Calculated properties

1. Al4As4InSb [R3m], (11-20) face, d_slab = 6.2 Å: HISS conduction band minimum below the vacuum level 4.74 eV
2. CsH4KPd [I-4m2], (100) face, d_slab = 15.2 Å: PBEsol conduction band minimum below the vacuum level 2.01 eV
3. MoTe2 [P-6m2], freestanding sheet, 4 monolayers: OFR2 conduction band minimum below the vacuum level 3.85 eV; vs experimental value: MoTe2 (P63/mmc): electron affinity = 4.14 eV (film, 5.6 nm, UPS valence edge combined with the Tauc gap)
4. Pb6S5Te [P2/m], (110) surface, 3.7 Å film: r2SCAN+rVV10 conduction band minimum below the vacuum level 3.54 eV
5. S5SnTeW2 [Cm], freestanding sheet, 1 monolayer: HSE06 (remark: doubtful) conduction band minimum below the vacuum level 5.26 eV
6. InAlP2 [I-42d], (110) surface, 8.0 Å film: N12 conduction band minimum below the vacuum level 3.84 eV
7. La2OSe2 [Cmc21], (100) face, d_slab = 4.2 Å: HSE06 conduction band minimum below the vacuum level 2.76 eV
8. Re2SSe3 [P-1], freestanding sheet, 2 monolayers: optB88-vdW conduction band minimum below the vacuum level 4.14 eV
9. AsF6In [R-3], (11-20) face, d_slab = 7.6 Å: r2SCAN+SOC conduction band minimum below the vacuum level 3.60 eV
10. Al2In2PSb3 [Cm], (010) face, d_slab = 4.4 Å: BEEF-vdW conduction band minimum below the vacuum level 3.76 eV
11. AuS2Tl [P4/mbm], (100) face, d_slab = 11.1 Å: HISS+SOC conduction band minimum below the vacuum level 4.78 eV
12. Ga4P3Sb [Cm], (010) face, d_slab = 5.9 Å: r²SCAN conduction band minimum below the vacuum level 4.88 eV
13. AgGaOS [P21/c], (001) face, d_slab = 11.6 Å: r²SCAN conduction band minimum below the vacuum level 4.39 eV
14. Br6GeScTl [P312], (11-20) face, d_slab = 14.0 Å: PBEsol conduction band minimum below the vacuum level 3.77 eV
15. Mg4Se5Zn [R3m], (11-20) face, d_slab = 6.2 Å: r²SCAN conduction band minimum below the vacuum level 3.08 eV
16. CdAs2 [P41212], (001) surface, 20.6 Å film: TASK conduction band minimum below the vacuum level 2.85 eV